Ba2P (space group Fm-3m) by HSEsol -> theoretical bandgap 0.00 eV
GaAl3BAs5 (space group R3m), -2.25% biaxial strain in the (0001) plane by r²SCAN+D3(BJ)-ATM -> theoretical bandgap 0.64 eV
zinc-blende cadmium monosulfide, -0.75% uniaxial strain along [111] by DD-r²SCANH -> theoretical bandgap 2.42 eV [measured: unstrained CdS (zincblende, F-43m): band gap 2.37 eV]
rhombohedral zinc monoxide (ZnO) (space group R3m, #160), +1.5% uniaxial strain along [0001] by HSE06 -> theoretical bandgap 2.41 eV [measured: unstrained ZnO (P63mc): band gap 3.4 eV (298 K)]
monoclinic Cu₅In (space group C2/m, #12), -3% biaxial strain in the (001) plane by HSE06 -> theoretical bandgap 0.00 eV
orthorhombic Ba₃SiO (space group Imma, #74), at 1.5 GPa by r2SCAN -> theoretical bandgap 0.18 eV [measured: Ba3SiO (orthorhombic inverse perovskite, Pnma) at ambient pressure: band gap 0.62 eV (ceramic, 300 K, diffuse reflectance)]
Sr2OBrI (space group C2/m) by r2SCAN -> theoretical bandgap 4.07 eV
trigonal Al₂P (space group P3̄m1, #164) by HSE06 -> theoretical bandgap 0.00 eV
Zn4SeS2Te (space group Cm) by GW (G0W0@r²SCAN) -> theoretical bandgap 2.01 eV
monoclinic Na₂MgZrTe₄ (space group P2/m, #10) by r²SCAN+D3(BJ) -> theoretical bandgap 0.42 eV
tetragonal TiTaCu (space group P4/nmm, #129) by HISS+SOC -> theoretical bandgap 0.00 eV
rhombohedral Mg₂Cu₃S₄Te (space group R3m, #160), -1.5% uniaxial strain along [0001] by HSE06 -> theoretical bandgap 0.00 eV